First-principles data

Al<sub>3</sub>Cu<sub>7</sub>Pr<sub>2</sub> in P2/m | r2SCAN meta-GGA | modulus of rigidity (G) 53 GPa | elastic modulus (E) 137 GPa
BiZr<sub>5</sub> in Cmmm | r2SCAN meta-GGA | bulk modulus B<sub>0</sub> 94 GPa
chalcopyrite AlCuTe<sub>2</sub>, temperature: 300, carriers: electrons, doping: 19 | r2SCAN meta-GGA | POP share of the total electron scattering rate at room temperature (pure crystal) 90 % | 1/τ<sub>POP</sub> (electrons, pure crystal, 300 K) 8.8 per ps | electron deformation potential 5.4 eV | ε<sub>inf</sub> specified in the AMSET settings 8.6 | static dielectric constant ε<sub>s</sub> (AMSET input) 10.1 | effective polar phonon energy 35 meV
Ga<sub>4</sub>Sb<sub>2</sub>SnTe in I-42m, temperature: 900, bands: hse06, doping: 20 | Boltzmann transport at a constant relaxation time (r²SCAN's bands fitted to HSE06's, with spin-orbit coupling) | CRTA Seebeck coefficient α at a p-type carrier density of 10²⁰ cm⁻³ and 900 K 190 μV/K | hole m*<sub>cond</sub> at p = 10²⁰ cm⁻³ and 900 K 0.41 mₑ | p-type N<sub>v</sub>*K* at 900 K and a carrier density of 10²⁰ cm⁻³ 1.9 | maximum p-type power factor at 900 K (τ = 10 fs) 33.3 μW/(cm K²) | maximum p-type power factor along the best axis at 900 K (τ = 10 fs) 34.6 μW/(cm K²) | thermoelectric power factor (PF) anisotropy ratio, best/worst axis, with hole doping optimised for the best axis (T = 900 K) 1.1
TlAgS in Pnma, (001) surface | r2SCAN meta-GGA | surface energy 0.25 J/m²
sphalerite TeZn | AMSET (on r²SCAN's bands) | electron mobility (μ<sub>e</sub>) in the PD 762.5 cm²/Vs | photodiode hole mobility μ<sub>h</sub> 99.5 cm²/Vs
Ca<sub>3</sub>Pt<sub>7</sub>Si<sub>4</sub> in C2/m | r2SCAN meta-GGA | width of the energy window where the principal components of Re ε differ in sign 0.00 eV | chroma C* 3 | L* 75 | a* (+ red, − green) 3 | b* value 0.0 | lowest plasma energy E<sub>p</sub> over electric-field directions 2.57 eV
Ca<sub>3</sub>N<sub>3</sub>Si in R-3 | r2SCAN meta-GGA | formation energy -1.26 eV/atom
CoGe<sub>2</sub>Lu<sub>2</sub> in C2/m | r2SCAN meta-GGA (remark: the magnetic order is undecided) | net magnetization 0.00 μB per atom
C<sub>2</sub>CuK<sub>2</sub>O<sub>6</sub> in Fdd2 | r²SCAN+U | highest magnetic moment on any atom 0.69 μB | μ_0M_s 0.08 T | E(lowest non-FM order) − E(FM) 1 meV per magnetic atom
MoN<sub>3</sub>Y in Pna2<sub>1</sub> | r2SCAN meta-GGA | net magnetization 0.00 μB per atom
Ag5Al6 in C2/m | r2SCAN meta-GGA | formation energy -0.01 eV/atom
NiRuSe<sub>4</sub> in P2<sub>1</sub>/c | GGA-PBEsol | modulus of rigidity (G) 66 GPa | elastic modulus (E) 168 GPa
inverse spinel FeGa<sub>2</sub>O<sub>4</sub> in Imma | HSE06 hybrid DFT | calculated smallest direct band-gap energy E<sub>g</sub>,dir 1.20 eV
Ge<sub>3</sub>SiZr<sub>2</sub> in Pmma | r2SCAN meta-GGA | atomic volume 17.9 Å³/atom
CdNd<sub>3</sub>O in Pm-3m | r2SCAN meta-GGA | modulus of rigidity (G) 46 GPa | elastic modulus (E) 114 GPa
BeCsF<sub>3</sub> in Pnma | HSE06+D3 | atomic volume 17.9 Å³/atom; vs measured: volume 18.54 Å³/atom (diffraction)
ScMn2Al5 in I4/mmm | r²SCAN, for the best-conducting or the mean polarisation (remark: above a zero of ε1 at 0.61 eV that is too damped to count) | first plasmon energy E<sub>p</sub> (best-conducting or mean polarisation) 16.43 eV
NiPd<sub>2</sub>Te<sub>2</sub> in Ibam | r2SCAN meta-GGA | net magnetization 0.00 μB per atom
N<sub>6</sub>Ti<sub>3</sub>W in Cmc2<sub>1</sub>, temperature: 300, grain: 20, mass of: Ti, mass: 91.2 | Boltzmann equation in r²SCAN, with Ti's mass set to 91.2 | average lattice thermal conductivity at room temperature (BTE, r2SCAN) with the atomic mass of one element changed 4.67 W/m·K | r2SCAN Boltzmann-transport lattice thermal conductivity κ<sub>l</sub> along the best-conducting direction at room temperature after mass substitution on one element 6.20 W/m·K | lowest directional κ<sub>L</sub> at room temperature (r2SCAN, phonon BTE, mass of one element altered) 2.30 W/m·K | lattice thermal conductivity anisotropy κ<sub>max</sub>/κ<sub>min</sub> at room temperature with one element's mass changed (BTE, r2SCAN) 2.70 | mean phonon thermal conductivity of the isotopically pure crystal at room temperature from the Boltzmann transport equation in r2SCAN, with the mass of one element altered 4.69 W/m·K | r²SCAN BTE mode-averaged phonon linewidth normalized by frequency at room temperature with mass substitution on one element 2.44 %
Pt5ZnAl2 in Cmmm, (110) surface | r2SCAN meta-GGA | surface energy 1.92 J/m²
triclinic CuO<sub>4</sub>W | r²SCAN+U, with HSE06's ε∞ | maximum zone-center phonon frequency with LO-TO splitting 954 cm-1 | largest principal refractive index 2.31
FeCoB in Fmmm | r2SCAN meta-GGA | width of the energy window where the principal components of Re ε differ in sign 0.00 eV | chroma C* 2 | L* 78 | a* (+ red, − green) 2 | b* value 0.0 | lowest plasma energy E<sub>p</sub> over electric-field directions 4.54 eV
Mg<sub>2</sub>P<sub>4</sub>SiSn in I-4 | Boltzmann equation in r²SCAN | coherence fraction κ<sub>C</sub>/(κ<sub>P</sub> + κ<sub>C</sub>) at room temperature from r2SCAN BTE calculations 0.51 % | highest-to-lowest directional ratio of lattice thermal conductivity κ<sub>l</sub> at room temperature obtained by solving the BTE with r2SCAN force constants 1.03 | lowest principal lattice thermal conductivity at room temperature from the phonon Boltzmann equation with r2SCAN force constants 16.59 W/m·K | ⟨Γ/ω⟩ (phonon BTE, r2SCAN, 300 K) 0.60 % | lattice thermal conductivity (κ<sub>xx</sub> + κ<sub>yy</sub> + κ<sub>zz</sub>)/3 at room temperature (r2SCAN, BTE) 16.90 W/m·K
PtSi3P2 in P1 | r2SCAN meta-GGA | net magnetization 0.00 μB per atom
Ta9VO25 in I-4 | r2SCAN meta-GGA | formation energy -3.05 eV/atom
Tl2BaSnTe4 in I-42m | r2SCAN meta-GGA | atomic volume 36.5 Å³/atom
BeS<sub>5</sub>Zn<sub>4</sub> in I-4 | a fit to the RPA's screening (on r²SCAN's bands) | inverse screening length 1.29 Å⁻¹
Lu<sub>3</sub>Sc in P6<sub>3</sub>/mmc | GGA-PBEsol | net magnetization 0.00 μB per atom
MgBeSn2P4 in I-4 | B3LYP | calculated electronic band gap 2.14 eV
CdO<sub>4</sub>Te in Pbcn | r2SCAN meta-GGA | net magnetization 0.00 μB per atom
CoSiZr in Pnma | r²SCAN, from the optical spectrum | Drude plasma energy ħω_p 1.86 eV